First-principles data

| Formula | Symmetry | Case | Method | Remark | Result | experiment |
|---|---|---|---|---|---|---|
| CoNi2S4 | Fddd, No. 70 | - | DFT (r2SCAN) | - | density of states within about 0.4 eV of the Fermi level 0.482 states/eV per atom | - |
| fluorite cadmium fluoride(111) surface | - | 9.5 Å film | DFT (PBE) | - | electron affinity 5.2 eV | CdF2 (fluorite, Fm-3m): electron affinity = 4 eV (single crystal, photoemission yield) |
| Ti2AuCu(110) surface | P4mm, No. 99 | 9.0 Å film | PW91 | - | density of states within about 0.2 eV of the Fermi level 0.848 states/eV per atom | - |
| MoSeS | P-3m1 | sheet, 2 layers | rSCAN | - | electron affinity 4.7 eV | - |
| zinc-blende gallium arsenide(110) surface | F-43m, No. 216 | 12.1 Å film | DFT (r2SCAN) | - | mean distance to the nearest neighbour 2.438 Å; distance between the film's outermost nuclei 10.50 Å; shortest distance between two atoms 2.423 Å | - |
| Cd2HfSnO6 | R3, No. 146 | - | MACE-MPA-0 (machine-learned potential) | - | bulk modulus 162 GPa | - |
| corundum-type indium(III) oxide | - | - | DFT (LDA) | - | volume 12 Å³ per atom | volume = 12.61 Å³/atom (diffraction) |
| lacunar spinel GaNb4Se8 | - | substitutional tellurium on the selenium site (Te_Se) (3-fold site), 12.5% Te | DFT (r2SCAN) | - | lattice constant a 10.56 Å; mean distance from the doped site to its 3 nearest neighbours 2.729 Å; change in volume per atom 2.118 % | - |
| ordered Sn0.25Ge0.75 | P3m1, No. 156 | neutral tin-on-germanium antisite defect (Sn_Ge) (site 5 of 6), 32-atom cell | r2SCAN+rVV10 | doubtful | density of states within about 0.4 eV of the Fermi level 0.116 states/eV per atom | - |
| alpha-tin monoxide | P4/nmm, No. 129 | neutral vacant tin site (Vac_Sn), 32-atom cell, O-rich | r2SCAN+rVV10 | - | formation energy -1.0 eV | - |
| In3Ga2P3SbAs | Pm, No. 6 | - | rSCAN | doubtful: it includes the strain energy of another functional's geometry | energy of mixing from In3Ga2P3As2 and In3Ga2P3Sb2 in the Cm structure 2.298 meV/atom | - |
| LuIn3(111) surface | Pm-3m, No. 221 | 10.4 Å film | DFT (PBE) | doubtful: it includes the strain energy of another functional's geometry | surface energy 0.6 J/m² | - |
| Bi3SbSe3Te3 | Pm, No. 6 | ultrathin sheet, 2 layers | PBE+D3 | doubtful | electron affinity 4.9 eV | - |
| indium antimonide | - | thin film exposing the (110) face, about 9 Å thick, with As for the outermost Sb | DFT (LDA) | - | electron affinity 4.3 eV | - |
| ordered Ga0.5Al0.5P | R3m, No. 160 | substitutional germanium on the phosphorus site (Ge_P) (next to 1 Al and 3 Ga), under +4.5% of biaxial strain in the (0001) plane ({111} on the underlying cubic axes), 1 in 14 | PBE+D3(BJ) | - | net spin moment of the cell 0.926 μB; largest spin moment on one atom 0.084 μB | - |
| strontium disilicide | - | thin film exposing the (001) face, about 8 Å thick | r2SCAN+D3(BJ) | - | calculated band gap 0.0 eV | - |